First-principles data

cubic rubidium magnesium chloride, biaxially strained by -1% in the (110) plane by r2SCAN+D4 -> frequency of the lowest Γ-point optical mode (negative values denote imaginary frequencies) 74.70 cm⁻¹, direction-averaged optical dielectric constant 2.735, directionally averaged long-wavelength refractive index 1.654
Ga2AlP2As (space group I-4m2), -2.25% biaxial strain in the (001) plane by DD-RSH-CAM -> calculated E_g (direct) 2.429 eV
tetragonal Mo3Al2 (space group P4/mbm) by MS0 -> near-Fermi-level density of states (DOS, window half-width ≈ 0.2 eV) 0.753 states/eV per atom
tetragonal Cd2SnS4 (space group I-42m) by PBEsol -> effective mass of electrons 0.21 mₑ
tetragonal Ca3SnSe4 (space group P4/mmm) by HISS -> volume per atom 27 Å³ per atom
orthorhombic Hg3ZnS2Se2 (space group Cmm2) by PBEsol -> shear modulus (VRH average) 17.56 GPa, Hill Young's modulus E_H 47.91 GPa, Poisson's ratio (Voigt–Reuss–Hill average) 0.364, polycrystalline longitudinal sound velocity 3.358 km/s, v_t (polycrystal) 1.552 km/s, elastic-constant Debye temperature T_D 177.2 K
rhombohedral ordered Mg0.5Cd0.5O (space group R3m) by mBJ (remark: doubtful) -> hole eff. mass (directional harmonic avg.) 1.408 mₑ
monoclinic Ba2SrMg2As4 (space group C2/m) by r2SCAN+SOC -> formation energy -1.2 eV atom⁻¹
rhombohedral SrHfF6 (space group R-3m) by r2SCAN+D3(BJ)-ATM -> frequency of the lowest Γ-point optical mode (negative values denote imaginary frequencies) -72.88 cm⁻¹, direction-averaged optical dielectric constant 2.305, directionally averaged long-wavelength refractive index 1.518, n_e − n_o 0.027
tetragonal CaNiGeH (space group P4/nmm) by MACE-MPA-0 (machine-learned potential) -> volume per atom 15 Å³ per atom [lab value: volume = 15.52 Å³/atom (diffraction)]
cubic SrPbAlTaO6 (space group F-43m) by LDA -> effective mass of electrons 0.42 mₑ
rhombohedral SrMgTe2 (space group R-3m) by BLYP (remark: doubtful: it includes the strain energy of another functional's geometry) -> formation energy -1.3 eV atom⁻¹
monoclinic Ir3RhCu (space group Cm) by r2SCAN+D3(BJ) -> near-Fermi-level density of states (DOS, window half-width ≈ 0.4 eV) 0.919 states/eV per atom
rhombohedral ordered ZnS0.8Te0.2 (space group R3m) by PBEsol -> C33 133.8 GPa, C44 25.90 GPa, Poisson's ratio (Voigt–Reuss–Hill average) 0.305, polycrystalline longitudinal sound velocity 4.907 km/s, v_t (polycrystal) 2.600 km/s, elastic-constant Debye temperature T_D 314.4 K
W2Rh (space group Fd-3m) by HISS (remark: without LO-TO splitting) -> highest optical phonon frequency at Γ 223 cm⁻¹
triclinic Au4S4I3Br (space group P1) by r2SCAN+D3(BJ) -> D_calc 6.918 g/cm3, nearest-neighbor distance averaged over all atoms 2.361 Å, unit cell dimension a 5.826 Å, unit cell dimension b 7.711 Å, lattice parameter c 7.771 Å, ⟨d_NN⟩ for Br 2.486 Å
cubic boron nitride (space group F-43m), +2.4% strain applied along the [111] axis by PBEsol -> ΔE vs. the undeformed cell 9.731 meV atom⁻¹, tension-positive uniaxial stress 21.82 GPa
tetragonal ordered In0.5Al0.5Sn (space group P4/mmm) by PBEsol -> near-Fermi-level density of states (DOS, window half-width ≈ 0.2 eV) 0.450 states/eV per atom, ⟨v_F⟩ 11.52 10⁵ m/s, free-carrier plasma energy averaged over all directions 9.760 eV, basal-plane Drude plasma energy ħω_p 10.40 eV, ω_p ∥ c 8.334 eV, direction-averaged ρλ 7.240 10⁻¹⁶ Ω m²
TlAlS2 (space group I-4m2) by HSE06 -> calculated bandgap 2.3 eV
orthorhombic TaMoAsP (space group Imm2) by HSE06 -> near-Fermi-level density of states (DOS, window half-width ≈ 0.2 eV) 0.282 states/eV per atom, ⟨v_F⟩ 6.027 10⁵ m/s
tetragonal Ti5Ir3 (space group P4/mmm) by HSE06 (remark: without LO-TO splitting) -> highest optical phonon frequency at Γ 365 cm⁻¹
hexagonal ScPtGa (space group P63/mmc), at the lattice parameters of TiPtGa by BEEF-vdW -> near-Fermi-level density of states (DOS, window half-width ≈ 0.2 eV) 0.544 states/eV per atom
cubic Pt7Ag (space group Fm-3m), at the lattice parameters of Pt7Ni by PBEsol (remark: without LO-TO splitting) -> highest optical phonon frequency at Γ 238 cm⁻¹
rhombohedral ordered Mg0.5Zn0.5Se (space group R-3m) by TASK (remark: doubtful) -> hole eff. mass (directional harmonic avg.) 0.575 mₑ